First-principles data

## Cu$_{2}$Ni$_{2}$Co in No. 139, (110)-oriented surface, 3.5-Å-thick slab
DFT-PBEsol results
density of states N(E) averaged over approximately E$_{F}$ ± 0.2 eV: 1.080 states/eV per atom
spin polarization near E$_{F}$: -61.03 %
highest spin magnetic moment among all atomic sites: 1.842 Bohr magnetons

## Fe2SSe in P4mm
rev-vdW-DF2 results
unit cell dimension a: 3.614 Å
unit-cell parameter c: 5.205 Å
mass per unit volume: 5.441 g cm⁻³
average nearest-neighbor distance ⟨d$_{NN}$⟩: 2.194 Å
average interlayer spacing: 5.205 Å

## ScAl2N3 in P63mc, C substituting for N (next to 3 Al and 1 Sc), 4.17% C
PBE0 results
remark: doubtful
theoretical largest energy gap near the Fermi level: 2.558 eV

## ZnNi$_{3}$Fe$_{2}$ in No. 123
DFT-PBEsol results
unit cell dimension a: 2.519 Å
unit-cell parameter c: 20.81 Å

## InN, (11-20) film, about 7 Å thick, with Al for the outermost In
DFT-r2SCAN results
electron affinity (EA): 4.15 eV

## InAlO$_{3}$ in No. 161, (11$\bar{2}$0)-oriented surface, 7.7-Å-thick slab
HSE06@PBE results
ionisation energy: 7.83 eV

## Ta2GaC MAX phase in P63/mmc
PET-OMat-S (machine-learned potential) results
formation energy: -0.55 eV atom⁻¹

## Al$_{2}$SeS, two-dimensional (2D) nanosheet
DFT-PBEsol results
remark: doubtful
electron affinity (EA): 4.10 eV

## L12 NiFe$_{3}$, (111)-oriented surface, 6.2-Å-thick slab
DFT-PBEsol results
theoretical band gap E$_{g}$: 0.00 eV

## AgCo in No. 187, (11$\bar{2}$0)-oriented surface, 5.3-Å-thick slab
DFT-PBEsol results
density of states N(E) averaged over approximately E$_{F}$ ± 0.2 eV: 1.083 states/eV per atom
spin polarization near E$_{F}$: -66.42 %
highest spin magnetic moment among all atomic sites: 1.843 Bohr magnetons

## Ta$_{2}$O$_{5}$ in No. 65, (010)-oriented surface, 13.1-Å-thick slab
DFT-PBE results
surface energy: 0.60 J m-2

## A15 GaNb$_{3}$ in No. 223, Si$_{Ga}$, substituted fraction x = 1/8
DFT-PBEsol results
substitution energy: -0.79 eV

## half-Heusler BiPtY, Ag$_{Bi}$, substituted fraction x = 1/8
DFT-PBEsol results
remark: doubtful: it includes the strain energy of another functional's geometry
substitution energy: 1.98 eV

## SnMg$_{3}$ in No. 194, (0001)-oriented surface, 15.6-Å-thick slab
DFT-PBEsol results
workfunction: 3.74 eV

## MoTi in No. 65
DFT-PBE results
density of states N(E) averaged over approximately E$_{F}$ ± 0.2 eV: 1.089 states/eV per atom
mean magnitude of the group velocity on the Fermi surface: 4.801 10⁵ m/s

## PdBi in No. 194, (10$\bar{1}$0)-oriented surface, 11.1-Å-thick slab
DFT-PBEsol results
density of states N(E) averaged over approximately E$_{F}$ ± 0.2 eV: 0.628 states/eV per atom

## ZnMgO$_{2}$ in No. 166, (11$\bar{2}$0)-oriented surface, 4.5-Å-thick slab
HSE06@PBE results
electron affinity (EA): 3.73 eV

## LiNaCl$_{2}$ in No. 166, (11$\bar{2}$0)-oriented surface, 11.3-Å-thick slab
DFT-PBE results
remark: doubtful: it includes the strain energy of another functional's geometry
surface energy: 0.25 J m-2

## GaSe in No. 187
SevenNet-0+D3(BJ) (machine-learned potential) results
V/N: 24.8 A^3/atom
expt.: volume = 24.14 Å³/atom (diffraction)

## Ca$_{2}$P in No. 166
DFT-PBEsol results
unit cell dimension a: 4.162 Å
unit-cell parameter c: 20.13 Å
mass per unit volume: 1.834 g cm⁻³
average nearest-neighbor distance ⟨d$_{NN}$⟩: 2.806 Å
minimum interatomic distance: 2.806 Å

## YLa$_{3}$As$_{4}$ in No. 139
DFT (LDA) results
unit cell dimension a: 5.991 Å
unit-cell parameter c: 11.95 Å

## SnSi3Ge4 in Pmm2
mBJ results
theoretical largest energy gap near the Fermi level: 0.810 eV
theoretical E$_{gap}$ (HOMO-LUMO): 0.810 eV

## LiCrRu2 in Fm-3m
DFT-PBEsol results
density of states N(E) averaged over approximately E$_{F}$ ± 0.2 eV: 0.817 states/eV per atom
mean magnitude of the group velocity on the Fermi surface: 3.462 10⁵ m/s

## SnCdAs$_{2}$ in No. 166, (11$\bar{2}$0)-oriented surface, 4.0-Å-thick slab
DFT-r2SCAN results
electron affinity (EA): 3.91 eV
expt.: SnCdAs2 (I-42d): electron affinity = 4.9 eV